{"compound": "hexagonal In3AuRh2Y3", "space_group": "No. 189", "system": "Cd-for-In substitution, x_Cd = 5.56%", "method": "HSE06", "density of states within about 0.4 eV of the Fermi level [states/eV per atom]": 0.524}
{"compound": "tetragonal TiZr4Hf2Sc", "space_group": "No. 123", "system": "vanadium-for-Ti substitution, 1 of 4 replaced", "method": "r²SCAN", "density of states within about 0.4 eV of the Fermi level [states/eV per atom]": 1.356, "spin polarisation near the Fermi level [%]": 0.94, "largest spin moment on one atom [μB]": 2.693}
{"compound": "HfTa2Nb2C5", "space_group": "C2/m", "system": "(010) surface, 9.0 Å film", "method": "r²SCAN", "surface energy [J/m2]": 1.62}
{"compound": "rhombohedral CuNi2Ru", "space_group": "No. 160", "method": "r²SCAN", "formation energy [eV/atom]": 0.17}
{"compound": "tetragonal Mo3B2", "space_group": "No. 127", "system": "Ge-for-Mo substitution (6-fold site), x_Ge = 8.33%", "method": "r2SCAN+SOC", "density of states within about 0.4 eV of the Fermi level [states/eV per atom]": 0.477}
{"compound": "monoclinic AlGa3NAs3", "space_group": "No. 6", "system": "neutral Al antisite on the Ga site (site 3 of 3), 32 atoms per supercell", "method": "LDA", "calculated gap between filled and empty levels [eV]": 0.000}
{"compound": "cubic Al6CuAg", "space_group": "No. 225", "system": "neutral interstitial O, 32 atoms per supercell", "method": "LDA+U", "density of states within about 0.4 eV of the Fermi level [states/eV per atom]": 0.351}
{"compound": "orthorhombic Ga3Sc4Si", "space_group": "No. 25", "system": "neutral Si vacancy, 32-atom cell, chemical potentials of the pure elements", "method": "r²SCAN", "formation energy [eV]": 2.83}
{"compound": "rutile TiO2", "space_group": "P42/mnm", "system": "Ni substituting for Ti, 1 in 16", "experiment": "undoped TiO2 (rutile, P42/mnm): band gap = 3.03 eV", "method": "PBEsol+U", "calculated widest gap near the Fermi level [eV]": 1.206, "calculated gap between filled and empty levels [eV]": 0.579}
{"compound": "hexagonal AgPd3(0001) surface", "space_group": "No. 194", "system": "4.6 Å thick film", "method": "GGA-PBEsol", "surface energy [J/m2]": 1.44}
{"compound": "monoclinic MnLi2Br5", "space_group": "No. 8", "system": "Ti-for-Mn substitution, 1 of 4 replaced", "method": "PET-OMat-S (machine-learned potential)", "substitution energy [eV]": -2.29}
{"compound": "SrNiSi2", "space_group": "R-3m", "system": "Sb substituting for Si, 1 in 16", "method": "r²SCAN", "lattice constant a [Å]": 3.928, "lattice constant c [Å]": 17.32, "mean distance from the doped site to its 6 nearest neighbours [Å]": 2.662, "change in volume per atom [%]": 1.835}
{"compound": "Ca5Hg3", "space_group": "Fmmm", "system": "In substituting for Hg (9-fold site), 1 in 12", "method": "HSE06", "density of states within about 0.4 eV of the Fermi level [states/eV per atom]": 0.684}
{"compound": "Ag2GeS3", "space_group": "Cc", "method": "PET-OMAD-S (machine-learned potential)", "elastic Debye temperature [K]": 220.0}
{"compound": "monoclinic Ca4SrS5(100) surface", "space_group": "No. 12", "system": "11.6 Å thick film", "method": "r²SCAN", "ionization energy [eV]": 4.63}
{"compound": "stannite CoCu2GeS4", "system": "Ga-for-Ge substitution, 1 of 4 replaced", "method": "BEEF-vdW", "remark": "not the ground state; doubtful: the moment doesn't fit the electron count, so bands are partly filled on this k-mesh", "calculated gap between filled and empty levels [eV]": 0.000}